Computed values

compound; symmetry; case; method; computed band gap [eV]; expt.
CoCuSi₄; R3̄m; ε_biax = +4.5% in the (0001) plane, all other strains zero; BLYP; 0.00; -
Y₂Sc₂InN₅; R3m; +1.5% isotropic strain within the (0001) plane; DFT (LDA); 0.53; -
thortveitite-type Mn₂V₂O₇; -; [100] axis strained uniaxially by +1.5%; DFT-r2SCAN; 0.60; unstrained Mn2V2O7 (beta, monoclinic thortveitite-like, C2/m): band gap = 1.75 eV (powder, UV-vis diffuse reflectance)
SnGeC2; Cm; +1% biaxial strain in the (001) plane, other dimensions held; rev-vdW-DF2; 1.99; -
NbTi₃Si₄; Pmmm; +2.4% isotropic strain within the (001) plane; DFT-PBEsol; 0.00; -
theta-Al₂O₃; -; -; HSE06@PBE; 6.29; band gap = 7.4 eV (θ)
LaPrCl6; P-6; +2.4% biaxial strain in the (0001) plane; DFT-HSE06; 4.49; -
TaHfW₂N₄; Cm; -; WC; 0.00; -
CdBr₂; -; 2D form, cell parameters taken from CdCl₂; DFT-PBEsol; 3.31; -
Ti₂CN; C2/m; ordered variant in C2/m; DFT-PBE; 0.00; -
T2-MgAl2C2; P-3m1; -0.8% biaxial strain in the (11-20) plane; DFT-HSE06; 2.49; -
hexagonal LiO; P63/mmc; +1% uniaxial strain along [11-20]; DFT-r2SCAN; 2.71; unstrained LiO (P63/mmc): optical gap = 3.0 eV (powder, 295 K, UV/Vis diffuse reflectance)